Simulation summary

Within LAK, Ba₂Zn₂SiSn (P6̄m2) is found to have a density of states within about 0.2 eV of the Fermi energy of 0.221 states/eV per atom.
Ga₆As₅Sb (Pmm2) was studied in r2SCAN, where its lattice parameter a equals 4.066 Å, its unit cell dimension b equals 12.21 Å, its lattice constant c equals 5.730 Å, its crystallographic density Dx equals 5.342 g cm⁻³ and its average nearest-neighbor distance equals 2.469 Å.
VRuF₆ (R3̄) was studied in r²SCAN+rVV10, where its formation enthalpy equals -2.57 eV per atom.
Within r2SCAN, CGeSi₄ (Cm) is found to have a density of states within about 0.2 eV of the Fermi energy of 0.048 states/eV per atom.
As measured, CdTe (F-43m) has a volume of 34.01 Å³/atom (diffraction). Within LDA, zinc-blende cadmium telluride (F4̄3m) is found to have a mean atomic volume of 33.6 Å^3/atom.
Co2InGe2 (P-3m1) was studied in PET-OMat-S (machine-learned potential), where its bulk elastic modulus equals 115 GPa.
Within PBEsol, Ca₂Y₂AgAuTe₆ (Amm2) (biaxially strained by -1% in the (001) plane) is found to have an energy relative to the unstrained structure of 1.350 meV atom⁻¹ and an average in-plane stress (tensile positive) of -0.780 GPa.
Within HSE06, CuSn₂ (I4/mcm) (fixed AgSn₂ cell) is found to have a calculated energy gap of 0.00 eV.
As measured, CdAs2 (I4122) has a band gap of 1.0 eV (tetragonal). cadmium diarsenide (CdAs₂) (I4₁22) was studied in DD-r²SCANH, where its calculated energy gap equals 1.01 eV.
AlB₄N₅ (I4̄m2) was studied in HSE06, where its calculated smallest valence-to-conduction band gap at the same k-point equals 5.154 eV.
MgLu₂Ag (Fm3̄m) was studied in HSE06, where its formation enthalpy equals -0.16 eV per atom.
Within vdW-DF-cx, CaMg₃H₄As₄ (P2) is found to have a minimum optical phonon frequency ω_min at the Γ point (imaginary modes negative) of 65.30 1/cm.
Within PBEsol, Na5PS (P4/mmm) is found to have a mean atomic volume of 21.8 Å^3/atom.
Within BLYP, Al₅N₂P₃ (R3m) (uniaxial ε_[112̄0] = -2.4%, ε⊥ = 0) is found to have a calculated energy gap of 0.00 eV.
Within r2SCAN, Nb₂Ti₂GeSi (P4mm) is found to have a formation enthalpy of -0.61 eV per atom.
Within LDA, B₂PSb (R3m) is found to have a mean atomic volume of 14.6 Å^3/atom.
Within SOGGA11, Hg₂ZnSeTe₂ (Imm2) (-1.2% strain applied along the [100] axis) is found to have a mean atomic volume of 33.5 Å^3/atom.
Pd₃InSnSe₂ (R3̄m) was studied in HSE06, where its calculated energy gap equals 0.00 eV.
Within PET-MAD-S 1.6 (machine-learned potential), Pt₅Zn₃ (R3̄m) is found to have a bulk elastic modulus of 188 GPa.
ZrHf₂Ru₃ (P4/mmm) was studied in AM05, where its mean atomic volume equals 16.6 Å^3/atom.
CuInGeS₄ (I4̄) was studied in SevenNet-l3i5 (machine-learned potential), where its mean atomic volume equals 23.0 Å^3/atom.
Sc₂InN₃ (P3̄m1) was studied in HSE06, where its calculated energy gap equals 2.11 eV.
Within PBEsol, Ba₂ZnO₃ (C2/c) is found to have a minimum optical phonon frequency ω_min at the Γ point (imaginary modes negative) of 53.18 1/cm, an average high-frequency dielectric constant of 4.442 and a zero-frequency electronic refractive index (directional average) of 2.108.
Measurements on Mg3N2 (anti-bixbyite, Ia-3) at ambient pressure find a band gap of 2.8 eV. Mg3N2 (R-3c) (at 16 GPa) was studied in DD-RSH-CAM, where its calculated smallest valence-to-conduction band gap at the same k-point equals 3.322 eV.
GaAl₆Sb₃As₄ (C2/m) was studied in PBEsol, where its mean distance between the antimony site and the 6 closest atoms equals 2.878 Å.
TiZrGe₂Si₂ (F222) was studied in HSE06, where its formation enthalpy equals -0.50 eV per atom.
Within MACE-MPA-0 (machine-learned potential), Cu5Ga (Cmmm) is found to have a mean atomic volume of 12.4 Å^3/atom.
Within HSE03, AuGa₂ (Ibam) is found to have a density of states within about 0.2 eV of the Fermi energy of 0.288 states/eV per atom.
Sc₃ZnO (P6₃/m) was studied in r2SCAN, where its density of states within about 0.2 eV of the Fermi energy equals 1.032 states/eV per atom.
Au₅Ag (Cmmm) (-1% strain applied along the [010] axis) was studied in PBEsol, where its density of states within about 0.2 eV of the Fermi energy equals 0.285 states/eV per atom, its energy relative to the unstrained structure equals 0.348 meV atom⁻¹ and its longitudinal stress in uniaxial tension (+) or compression (−) equals -0.490 GPa.
Ta3NbCo4Si4 (P-43m) was studied in M06-SX, where its excess enthalpy over a mechanical mixture of F4̄3m NbCoSi and F4̄3m TaCoSi equals -0.164 meV atom⁻¹.
Pd₄Ga (Cmmm) was studied in PBEsol, where its formation enthalpy equals -0.29 eV per atom.